Q: What does r2SCAN give for ThRhH<sub>6</sub> (R-3m, #166)?
A: The volume is 9.0 Å³/atom.

Task: estimate the r2SCAN+rVV10 result for NaLiBeI4 (I-4).
Answer: volume 37.1 Å³/atom

Task: estimate the r2SCAN result for PbNb2O6 (P-31m).
Answer: volume 14.5 Å³/atom
Experiment gives PbNb2O6 (R3m) a volume of 13.62 Å³/atom (diffraction).

Q: What does r2SCAN give for Na<sub>6</sub>OS<sub>2</sub> (R-3, #148)?
A: The volume is 20.8 Å³/atom.

Q: What does r2SCAN+rVV10 give for TiBr<sub>2</sub> (P-3m1, #164)?
A: The volume is 26.0 Å³/atom.

Task: estimate the r2SCAN+rVV10 result for Tl<sub>3</sub>Bi<sub>2</sub>I<sub>9</sub> (P-3m1, #164).
Answer: volume 44.8 Å³/atom

Task: estimate the r2SCAN result for BeAs<sub>2</sub>O<sub>6</sub> (P-31m, #162).
Answer: volume 8.8 Å³/atom

Task: estimate the r2SCAN+rVV10 result for CaPb2As2 (P-3m1).
Answer: volume 29.0 Å³/atom

Task: estimate the r2SCAN result for Rb<sub>2</sub>NbVO<sub>6</sub> (P2<sub>1</sub>/m, #11).
Answer: volume 17.9 Å³/atom

Task: estimate the r2SCAN result for VCo (P4/mmm, #123) (spin-unpolarized).
Answer: volume 11.4 Å³/atom

Task: estimate the optB86b-vdW result for Hg<sub>3</sub>SiF<sub>6</sub> (R-3, #148).
Answer: volume 16.5 Å³/atom

Q: What does r2SCAN give for BiVO<sub>4</sub> (P4/nbm, #125)?
A: The volume is 12.6 Å³/atom.
Experiment gives BiVO4 (Pbcn) a volume of 13.51 Å³/atom (diffraction).